First-principles data

* O3W in No. 62: GGA-PBE volume per atom 14.2 Å^3/atom [expt.: O3W (P21/c): volume = 13.22 Å³/atom (diffraction)]
* KUOF5 in I4mm: r²SCAN+rVV10 volume per atom 25.4 Å^3/atom
* Na2TeBr6 in P-31m: r²SCAN+rVV10 volume per atom 30.4 Å^3/atom
* GdMgTl2 in No. 225: DFT-LDA volume per atom 24.0 Å^3/atom
* CIr3Li4Sn in No. 146: r²SCAN volume per atom 13.8 Å^3/atom
* AsBa2LiTe in No. 194: r²SCAN+rVV10 volume per atom 33.4 Å^3/atom
* O6Pb2Pt in No. 58: r²SCAN volume per atom 15.2 Å^3/atom
* orthorhombic NaO3Ta in No. 62: HSE volume per atom 11.8 Å^3/atom [expt.: volume = 11.74 Å³/atom (diffraction)]
* AlVN2 in P63/mmc: r²SCAN volume per atom 8.3 Å^3/atom
* AgBr6FeRb2 in No. 87: r²SCAN+rVV10 volume per atom 29.7 Å^3/atom
* KLiF2 in I-42d: r²SCAN0 volume per atom 13.6 Å^3/atom
* CrH4N2 in No. 15: r²SCAN+rVV10 volume per atom 8.3 Å^3/atom
* KNiAs in Pnma: r²SCAN volume per atom 25.3 Å^3/atom
* AsCsO6Te in No. 149: r²SCAN+rVV10 volume per atom 16.5 Å^3/atom
* F4IrO in No. 15: r²SCAN+rVV10 volume per atom 12.5 Å^3/atom
* Cl4Cs3I3Sn2 in No. 139: HSE volume per atom 42.1 Å^3/atom
* Eu2KO5Ta in No. 71: GGA-PBE volume per atom 15.7 Å^3/atom
* Cd3N2 in No. 167: r²SCAN volume per atom 15.6 Å^3/atom
* ORb2 in No. 166: vdW-DF3-opt2 volume per atom 28.1 Å^3/atom [expt.: ORb2 (Fm-3m): volume = 25.52 Å³/atom (diffraction)]
* Bi2SrZn in No. 139: r²SCAN volume per atom 30.0 Å^3/atom
* KSi2O4I in P21/m: r²SCAN+rVV10 volume per atom 21.3 Å^3/atom
* fergusonite NbO4Y: r²SCAN+U volume per atom 12.3 Å^3/atom [expt.: volume = 12.22 Å³/atom (diffraction)]
* HfIr2Lu in No. 225: GGA-PBE volume per atom 18.3 Å^3/atom
* Ba2CdP2 in No. 36: HSE volume per atom 30.6 Å^3/atom
* LiO4V2 in No. 12: r²SCAN volume per atom 10.1 Å^3/atom [expt.: LiO4V2 (Fd-3m): volume = 10.00 Å³/atom (295 K, diffraction)]
* Li3S4V in No. 215: r²SCAN volume per atom 26.1 Å^3/atom
* Sr2Ge5N8 in P1: r²SCAN volume per atom 14.5 Å^3/atom
* F20Hg7Mn3 in No. 166: r²SCAN+U volume per atom 13.5 Å^3/atom
* O6TiV3 in No. 146: r²SCAN+U volume per atom 10.3 Å^3/atom
* Cd2Mg3Rh2Sc5 in No. 216: r²SCAN volume per atom 21.2 Å^3/atom
* Cu4Si6Zr3 in No. 139: r²SCAN volume per atom 14.9 Å^3/atom [expt.: volume = 15.17 Å³/atom (diffraction)]
* beta-Ni2As2O7 in C2/m: r²SCAN volume per atom 11.5 Å^3/atom [expt.: Ni2As2O7 (P1): volume = 11.44 Å³/atom (295 K, diffraction)]